{"formula": "CsTe2O6", "sg": "R-3m, No. 166", "xc": "HSE", "theoretical direct gap E_g^dir [eV]": 1.55, "theoretical band-gap energy (incl. SOC) [eV]": 1.52, "theoretical minimum vertical band gap in the presence of SOC [eV]": 1.55, "observed": "band gap 1.36 eV (powder, diffuse reflectance)"}
{"formula": "Tl3LaTm2Te6", "sg": "C2/m, No. 12", "xc": "HSE", "remark": "4f levels left out", "theoretical direct gap E_g^dir [eV]": 1.64, "theoretical band-gap energy (incl. SOC) [eV]": 0.98, "theoretical minimum vertical band gap in the presence of SOC [eV]": 1.43}
{"formula": "CsScNpS5", "sg": "Cmcm, No. 63", "xc": "r2SCAN+rVV10", "theoretical direct gap E_g^dir [eV]": 0.65, "theoretical band-gap energy (incl. SOC) [eV]": 0.46}
{"formula": "Cs2Hg3Cl8", "sg": "C2/m", "xc": "HSE", "theoretical direct gap E_g^dir [eV]": 4.32, "theoretical band-gap energy (incl. SOC) [eV]": 4.16, "theoretical minimum vertical band gap in the presence of SOC [eV]": 4.29}